Compound, Space group, Case, Functional, Remark, Result, measured
CoNiSn₃, "Pnma, no. 62", -, r2SCAN meta-GGA, -, magnetization M 0.00 μB/atom, -
O₆Si₂Ti, "P1̄, no. 2", -, HSE06 hybrid DFT, -, calculated energy gap 5.09 eV, -
LiTaO3, Pnma, -, r2SCAN meta-GGA, -, magnetization M 0.00 μB/atom, -
OSc₃, "R3̄m, no. 166", -, r2SCAN meta-GGA, the magnetic order is undecided, magnetization M 0.09 μB/atom, -
Al₂Be₁₅P₃₂Si₁₅, "P4̄, no. 81", -, LAK, -, calculated energy gap 1.85 eV, -
BHf₅N₄, "I4/m, no. 87", -, r2SCAN meta-GGA, -, modulus of rigidity 181 GPa; Young's modulus of elasticity 439 GPa, -
AlCo₂Ta, "P6₃/mmc, no. 194", -, r2SCAN meta-GGA, -, modulus of rigidity 109 GPa; Young's modulus of elasticity 273 GPa, -
(010)-oriented AlSiTi surface, "Cmcm, no. 63", sites: 1, "RPA, on RPBE's structures", -, E_ads(H) from the RPA 0.19 eV, -
Hg₃Nb₂Re₄Ti₄V₂, "Cmmm, no. 65", -, r2SCAN meta-GGA, -, volume 16.6 Å³ per atom, -
strontium zirconate, "Pnma, no. 62", -, r2SCAN meta-GGA, -, volume 13.9 Å³ per atom, volume = 13.79 Å³/atom (diffraction)
Ga₅SbSe₁₆Zn₆, "P4̄, no. 81", -, r2SCAN+rVV10, -, ΔE_f -0.66 eV/atom, -
(110)-oriented Bi₂Ru₈ScZr₅ surface, "P4/mmm, no. 123", -, RPBE, -, non-dissociative N₂ adsorption energy with the RPBE functional -1.14 eV, -
AlPtSi, "F4̄3m, no. 216", Hᵢ defect, r2SCAN meta-GGA, -, binding energy of a single interstitial H atom -1.04 eV; relaxation volume of one H interstitial 5.5 Å3; change in total magnetization of the cell upon insertion of one H atom 0.00 Bohr magnetons, -
GaGe₄InN₈Na₂, "P1, no. 1", -, r2SCAN+rVV10, -, crystal density 5.35 g cm⁻³; decomposition energy (negative if stable) 42 meV per atom; crystal binding energy relative to isolated atoms 4.27 eV/atom, -
Bi₂S₂Se, "Pnma, no. 62", -, r2SCAN+D4, -, magnetization M 0.00 μB/atom, -
CaB₅C₂N₂H₃, "Cm, no. 8", -, HSE06 hybrid DFT, -, ΔE_f -0.59 eV/atom, -
Na₂O₁₀Ti₅, "P2/m, no. 10", -, r2SCAN meta-GGA, -, volume 11.3 Å³ per atom, -
Ni21Cd5In9Sb7, P-6, -, r2SCAN meta-GGA, -, ΔE_f -0.13 eV/atom, -
α-mercuric iodide, "P4₂/nmc, no. 137", -, r2SCAN meta-GGA, -, r2SCAN high-frequency relative permittivity 5.69, -
AsCuF₆N₂, "P2₁2₁2₁, no. 19", -, "derived from HSE06, and from the study of self-trapping (r2SCAN+rVV10, with the carrier's self-interaction removed)", -, calculated energy gap minus the level depth of the self-trapped hole polaron 1.73 eV, -
Ag₃S₄Ta, "P4̄3m, no. 215", -, r2SCAN meta-GGA, -, ΔE_f -0.58 eV/atom, -
BeO₃Sr₂, "Cmce, no. 64", -, HSE06 hybrid DFT, -, "calculated smallest direct band-gap energy E_g,dir 5.67 eV; calculated E_g^SOC 5.56 eV", -
LiMgCd3InO6, C2, -, r2SCAN meta-GGA, -, volume 11.7 Å³ per atom, -
vanadium dioxide, "C2/m, no. 12", -, r2SCAN+U, -, crystal density 3.81 g cm⁻³; decomposition energy (negative if stable) 26 meV per atom, VO2 (P21/c): density = 4.65 g/cm³ (specific gravity)